Computed values

DFT-LDA run on YPtBi (space group F-43m), -4.5% biaxial strain in the (111) plane finished: calculated band gap = 0.0 eV
GGA-PBEsol run on Rb5Cd2As3 (space group I4/mmm), on the lattice of Cs5Cd2As3 finished: calculated band gap = 0.0 eV
GGA-PBEsol run on brannerite-type ZnV2O6 (space group C2/m), -2.4% biaxial strain in the (001) plane, other dimensions held finished: calculated band gap = 2.2 eV; vs expt.: unstrained ZnV2O6 (C2/m): band gap 2.09 eV (powder, diffuse reflectance)
HSE06@PBE run on trigonal Cd2SrAs2 (space group P-3m1, #164) finished: calculated band gap = 0.9 eV
HSE06@PBE run on tetragonal ordered TlGeCl1.5Br1.5 (space group P-4m2, #115), pressurized to 0.5 GPa finished: calculated band gap = 0.6 eV
GGA-PBEsol run on monoclinic Ge5Si9 (space group C2, #5), +1.6% (001) biaxial strain, out-of-plane dimension fixed finished: calculated band gap = 0.4 eV
B3LYP run on orthorhombic HfK4CO6 (space group Imm2, #44) finished: calculated band gap = 5.1 eV
DFT-LDA run on Pr2O3 (space group P-3m1) finished: calculated band gap = 0.0 eV; vs expt.: band gap 3.5 eV (optical spectra)